Volume, by material and method

Nd2AuP2O (C2/m). Calculations give 20.19 Å³/atom with r²SCAN. Experiment gives 19.65 Å³/atom (293 K, diffraction).

Sb4O5Br2 (P21/c). Calculations give 20.53 Å³/atom with r2SCAN+rVV10, 21.12 Å³/atom with rev-vdW-DF2 and 21.2 Å³/atom with r²SCAN. Experiment gives 20.61 Å³/atom (293 K, diffraction).

Ba3AlHO4 (Pnma). Calculations give 17.27 Å³/atom with r²SCAN and 17.04 Å³/atom with r2SCAN+rVV10. In the lab it is 17.20 Å³/atom (293 K, diffraction).

Ce3Al (P63/mmc). Calculations give 30.18 Å³/atom with HSE06, 24.52 Å³/atom with GGA-PBEsol, 30.24 Å³/atom with PBE0, 27.24 Å³/atom with BEEF-vdW, 23.64 Å³/atom with LDA, 26.43 Å³/atom with r²SCAN, 25.78 Å³/atom with GGA-PBE and 24.74 Å³/atom with revTPSS. Experiment gives 29.27 Å³/atom (diffraction).

K3VS4 (Pnma). Calculations give 26.92 Å³/atom with r2SCAN+rVV10. Experiment gives 27.56 Å³/atom (diffraction).

TaMn2 (P63/mmc). Calculations give 16.01 Å³/atom with PBE0, 13.08 Å³/atom with PET-OMat-S (machine-learned potential), 12.67 Å³/atom with GGA-PBEsol, 13.09 Å³/atom with optB88-vdW, 13.68 Å³/atom with BLYP, 12.36 Å³/atom with LDA, 13.39 Å³/atom with BEEF-vdW and 16.02 Å³/atom with HSE06. Measurements give 13.26 Å³/atom (diffraction).

K4ZnAs2 (R-3m). Calculations give 33.56 Å³/atom with LDA, 37.26 Å³/atom with MACE-MPA-0 (machine-learned potential), 37.5 Å³/atom with GGA-PBE, 36.43 Å³/atom with r2SCANh, 37.1 Å³/atom with HSE06, 36.44 Å³/atom with revTPSS, 38.35 Å³/atom with SevenNet-0 (machine-learned potential) and 33.12 Å³/atom with PET-OMAD-S+D3(BJ) (machine-learned potential). Measurements give 36.67 Å³/atom (293 K, diffraction).

C12H14N4O6Zn (P-1). Calculations give 9.19 Å³/atom with r2SCAN+rVV10, 9.214 Å³/atom with PET-OMAD-S+D3(BJ) (machine-learned potential), 9.316 Å³/atom with r2SCAN+D3(BJ), 9.652 Å³/atom with HSE06+D3(BJ), 9.389 Å³/atom with r2SCAN+D4 and 9.418 Å³/atom with rVV10. Measurements give 10.34 Å³/atom (273 K, diffraction) and 9.92 Å³/atom (293 K, diffraction).